First-principles data

Task: estimate the r2SCAN result for Ag1 Cr4 Hg1 Se8 (space group F-43m) (++−− spin pattern).
Answer: largest spin moment on one atom 2.843 μB and energy relative to the parallel start 77.31 meV per Cr atom

Q: What does PBEsol give for aluminum niobate (space group P2$_1$2$_1$2) (under biaxial strain of -0.5% in the (100) plane)?
A: The energy relative to the unstrained cell is 0.619 meV/atom and the mean in-plane stress, positive in tension is -1.724 GPa.

Q: What does MS-PBEl give for lithium nickel oxide (space group C2/c)?
A: The largest spin moment on one atom is 0.831 μB.

Task: estimate the r2SCAN+D3(BJ) result for C$_8$H$_9$N$_3$O$_2$S$_2$ (space group P-1).
Answer: bulk modulus 14 GPa

Q: What does r2SCAN give for Ir2 Ti3 V3 (space group R32)?
A: The density is 9.790 g/cm³, the mean distance to the nearest neighbour is 2.501 Å, the lattice constant a is 6.890 Å, the lattice constant c is 8.426 Å and the mean distance from the V site to its 14 nearest neighbours is 2.828 Å.

Task: estimate the HSE06 result for Ag1 Cd1 Ni2 Sc4 (space group R-3m).
Answer: density of states within about 0.2 eV of the Fermi level 0.558 states/eV per atom

Task: estimate the r2SCAN result for As1 Ba2 Cd2 F2 Sb1 (space group P4mm).
Answer: hole mass (harmonic mean over directions) 0.371 m_e

Q: What does optB86b-vdW give for V4SiSe8 (space group F-43m)?
A: The density of states within about 0.4 eV of the Fermi level is 0.656 states/eV per atom, the spin polarisation near the Fermi level is 32.99 % and the largest spin moment on one atom is 1.629 μB.

Task: estimate the PBEsol result for Ag6 Al1 In1 Mg8 (space group I4/mmm).
Answer: volume 18.5 Å³/atom

Q: What does optB88-vdW give for Ge1 Pd1 Ti1 (space group P-62m)?
A: The density of states within about 0.2 eV of the Fermi level is 0.540 states/eV per atom.

Q: What does PBEsol+DMFT give for C2 La1 Ru1 (space group Cmcm)?
A: The largest lasting moment of a d shell in the paramagnet is 0.131 μB, the largest instantaneous moment of a d shell is 1.510 μB and the mass enhancement of the quasiparticles is 1.081.

Q: What does rMS-RPBEl give for Au3 Cr1 (space group P6$_3$/mmc) (moments aligned in the same direction)?
A: The net magnetic moment is 1.11 μB/atom.

Task: estimate the SOGGA11 result for YSc2AlN4 (space group Cm).
Answer: calculated band gap 0.56 eV

Task: estimate the r2SCAN result for V4 W5 (space group C2/m).
Answer: volume 14.7 Å³/atom

Q: What does r2SCAN give for ordered Hg$_{0.4}$Cd$_{0.6}$O (space group R3m)?
A: The volume is 17.1 Å³/atom.

Q: What does PET-MAD-S 1.6 (machine-learned potential) give for Ag1 Au1 Si1 Te4 Zn1 (space group I-4) (remark: without LO-TO splitting)?
A: The highest zone-center phonon frequency is 336 cm-1.

Q: What does MACE-MPA-0 (machine-learned potential) give for La2YCu3O6 (space group C2/m)?
A: The bulk modulus is 104 GPa.

Q: What does PBEsol give for Ag1 O6 Sr2 W1 (space group C2/m) (uniaxially strained by +3.6% along [001])?
A: The density of states within about 0.2 eV of the Fermi level is 0.312 states/eV per atom, the energy relative to the unstrained cell is 6.141 meV/atom and the uniaxial stress, positive in tension is 4.233 GPa.

Q: What does HSE06 give for Al1 Mg1 Sc1 Te4 (space group I-4) (uniaxially strained by +1% along [110])?
A: The volume is 34.9 Å³/atom.

Q: What does r2SCAN give for Co1 Pd3 Ti8 (space group P4/mmm) (remark: doubtful: it includes the strain energy of another functional's geometry)?
A: The formation energy is -0.41 eV/atom.

Q: What does HSE06+D3 give for C$_4$H$_6$N$_2$Te$_2$Ge (space group Pmmn)?
A: The calculated band gap is 3.75 eV.

Task: estimate the PBEsol result for Ba1 Cl6 Si1 (space group Fm-3m).
Answer: volume 35.4 Å³/atom

Task: estimate the SevenNet-0 (machine-learned potential) result for Ag3 Au1 Ca1 In2 Mg1 (space group R3m) (R3m configuration, 50% heteroatomic pairs).
Answer: volume 21.0 Å³/atom

Task: estimate the AM05 result for ordered InP$_{0.2}$Sb$_{0.8}$ (space group R3m).
Answer: volume 33.0 Å³/atom

Task: estimate the r2SCAN result for Pt1 Ru1 W2 (space group P4/mmm).
Answer: volume 15.0 Å³/atom

Task: estimate the vdW-DF2 result for Ge2 Hf1 O8 Ti1 (space group I-4) (under biaxial strain of +1.6% in the (001) plane).
Answer: onset of strong absorption (10 per μm) 2.405 eV, reflectance at 589 nm 23.02 %, refractive index at 589 nm 2.845, extinction coefficient at 589 nm 0.007, refractive index at 193 nm 1.966 and extinction coefficient at 193 nm 1.166

Q: What does r2SCAN give for Re1 V1 (space group Imma)?
A: The volume is 13.8 Å³/atom.

Task: estimate the BEEF-vdW result for Ca4 Cu1 Pd1 Zn2 (space group P-6m2).
Answer: volume 29.1 Å³/atom

Task: estimate the PBEsol result for Li2ZrF6 (space group P-31m).
Answer: volume 11.1 Å³/atom
Measurements on it find a volume of 11.12 Å³/atom (diffraction).

Task: estimate the HSE06 result for Au1 La2 Li1 O2 Se2 (space group P-4m2).
Answer: calculated smallest direct gap 2.163 eV and hole mass (harmonic mean over directions) 0.541 m_e

Q: What does HSE12s give for Cu1 Hg7 (space group Fmmm)?
A: The density of states within about 0.2 eV of the Fermi level is 0.357 states/eV per atom.

Q: What does PBEsol give for Nb2 Ta5 (space group I4/mmm) (under biaxial strain of -1.5% in the (001) plane)?
A: The volume is 17.4 Å³/atom.